Computed values

crystal & symmetry & case & method & remark & theoretical band gap [eV] & experiment \\
\hline
Fe$_{2}$CoNi & No. 8 & (010) surface, film thickness 6.3 Å & PBE & - & 0.0 & - \\
ordered InP$_{0.8}$As$_{0.2}$ & No. 160 & - & PBE & doubtful: the gap is so narrow that the bands may be crossed or inverted & 0.1 & - \\
ordered GaP$_{0.5}$As$_{0.5}$ & No. 156 & (11$\bar{2}$0) surface, film thickness 5.9 Å & GLLB-SC & - & 1.8 & bulk GaP0.5As0.5 (alloy, F-43m): band gap 2.0 eV (300 K) \\
zincblende AlP & No. 216 & (110) surface, film thickness 9.7 Å & HSEsol & - & 1.7 & bulk AlP (F-43m): band gap 2.45 eV (300 K, indirect) \\